First-principles data

With MACE-MPA-0 (machine-learned potential), we obtain for AlRu₂Ta [No. 123] a cell volume per atom of 14.8 A^3/atom.

With RPBE, we obtain for NaCl-type ScSe a cell volume per atom of 21.2 A^3/atom. When ScSe (Fm-3m) is measured, the volume is 20.09 Å³/atom (diffraction).

Calculations on γ-VH2 [Fm-3m] (-1.5% biaxial strain in the (001) plane, other dimensions held) with PET-OMat-S (machine-learned potential) yield a strain-induced change in total energy of 3.450 meV atom⁻¹ and a direction-averaged in-plane stress σip (positive for tension) of -6.155 GPa.

With PBEsol, we obtain for NaCl-type SrS (+2.4% equibiaxial strain in (001)) a calculated smallest valence-to-conduction band gap at the same k-point of 2.821 eV. As measured, unstrained SrS (NaCl structure, Fm-3m) has a smallest direct gap of 4.83 eV (2 K, at X).

Calculations on cubic Laves phase Al₂Lu [No. 227] with PBE yield a mean density of states in a window of roughly ±0.2 eV centred on EF of 0.589 states/eV per atom.

With PBEsol, we obtain for Ir₃Si [No. 221] a ΔEf of -0.18 eV per atom. Experimentally, Ir3Si (I4/mcm) has a formation enthalpy of -36.7 kcal/mol (298 K).

With SCAN, we obtain for InGa2AlP4 [P-4m2] a harmonic mean of the directional hole effective masses of 0.250 mₑ.

Calculations on SrCaF4 [P4/mmm] with PBE0@PBE yield a calculated energy gap of 9.96 eV.

Calculations on 3R-ScCuO₂ with PET-OMAD-S (machine-learned potential) yield an incompressibility of 143 GPa.

With PBEsol, we obtain for ordered Rb₀.₇₅Na₀.₂₅Br [No. 221] a cell volume per atom of 37.4 A^3/atom.

With r²SCAN, we obtain for B₃Sb₂As [No. 44] an electron effective mass m* of 0.29 mₑ.

With GW (G0W0@PBEsol), we obtain for ordered AlP₀.₅As₀.₅ [No. 115] (+4.5% biaxial strain in (001), no Poisson relaxation) a calculated smallest valence-to-conduction band gap at the same k-point of 1.866 eV.

With PBEsol, we obtain for BaHgO2 [R-3m] (remark: without LO-TO splitting) a maximum zone-center phonon frequency (no LO-TO splitting) of 638 cm⁻¹.

Calculations on In2AlPSb2 [I-4m2] with PET-OMat-S (machine-learned potential) yield an incompressibility of 48 GPa.

With PW91, we obtain for δ-TiH2 [Fm-3m] a mean density of states in a window of roughly ±0.2 eV centred on EF of 0.583 states/eV per atom and an avg. Fermi velocity vF of 1.905 10⁵ m/s.

With PBEsol, we obtain for ε-TaN [No. 189] a ρλ along the c-axis of 36.55 10⁻¹⁶ Ω m².

With MS2, we obtain for hcp Cd [No. 194] (under 3 GPa pressure) a cell volume per atom of 20.2 A^3/atom. Experiment gives Cd (P63/mmc) at ambient pressure a volume of 21.59 Å³/atom (diffraction).

Calculations on CsCl-type PtSc with PBEsol yield a D_calc of 11.52 g/cm³, an average nearest-neighbor distance of 2.822 Å, a cell parameter a of 3.259 Å and a Pt-site bond length averaged over the 8 nearest neighbours of 2.822 Å. When it is measured, a = 3.268 Å (CsCl type).

With PBEsol, we obtain for L12 Al₃Zr (remark: without LO-TO splitting) a maximum zone-center phonon frequency (no LO-TO splitting) of 329 cm⁻¹.

Calculations on HInO₂ [No. 31] with r²SCAN+rVV10 yield a cell volume per atom of 9.9 A^3/atom. Experiment gives HInO2 (Pmn21) a volume of 9.80 Å³/atom (diffraction).

With PBEsol, we obtain for GaAlNa [No. 129] a phonon-induced electrical resistivity in the c direction at room temperature of 55.47 micro-ohm cm.

With LDA, we obtain for B2 InY [No. 221] a mean density of states in a window of roughly ±0.2 eV centred on EF of 0.460 states/eV per atom and an avg. Fermi velocity vF of 4.043 10⁵ m/s.

Calculations on SiC [No. 156] (+1.5% biaxial strain in (0001), no Poisson relaxation) with PBEsol yield a strain-induced change in total energy of 7.957 meV atom⁻¹ and a direction-averaged in-plane stress σip (positive for tension) of 7.950 GPa.

Calculations on Rb4Br3F [Pm-3m] with PBEsol yield an incompressibility of 15 GPa.

With PBEsol, we obtain for Bi₄Ni₄ScY₃ [No. 215] a shear sound speed (polycrystalline) of 2.493 km s⁻¹ and a θD from the mean sound velocity of 297.4 K.

Calculations on cubic Li₂S (under 6 GPa pressure) with PBEsol yield a cell volume per atom of 13.4 A^3/atom. As measured, Li2S (Fm-3m) at ambient pressure has a volume of 15.62 Å³/atom (diffraction).

With LDA, we obtain for NaAu [Fd-3m] a cell volume per atom of 18.5 A^3/atom.

Calculations on zinc-blende BP [F-43m] with GW (G0W0@PBE) yield a calculated energy gap of 1.93 eV. As measured, it has a band gap of 2.0 eV (zinc blende).

With PBEsol, we obtain for Cd₂SrP₂ [No. 164] (fixed CaCd₂P₂ cell) an average nearest-neighbor distance of 2.666 Å and a Sr-site bond length averaged over the 6 nearest neighbours of 2.996 Å.

Calculations on BaS₃ [No. 113] with GW (G0W0@PBE) yield a calculated energy gap of 2.60 eV. Measurements on BaS3 (P-421m) find a band gap of 2.51 eV (nanostructure, diffuse reflectance).

With PBEsol, we obtain for GaBP2 [P-4m2] a cell volume per atom of 15.5 A^3/atom.

With PBEsol, we obtain for zinc-blende InP [F-43m] (+2.4% uniaxial strain along [111]) an incompressibility of 62 GPa. When unstrained InP (F-43m) is measured, the bulk modulus is 71 GPa (from measured elastic constants).